With MACE-MPA-0 (machine-learned potential), we obtain for LaTaO4 (space group Cmc21) (-1.2% biaxial strain in the (001) plane) a volume of 13.9 Å³ per atom. Experimentally, unstrained LaTaO4 (Cmc21) has a volume of 13.72 Å³/atom (diffraction). Calculations on rhombohedral BaSrHfZrO<sub>6</sub> (space group R-3m) with DFT-PBEsol yield a volume of 14.2 Å³ per atom.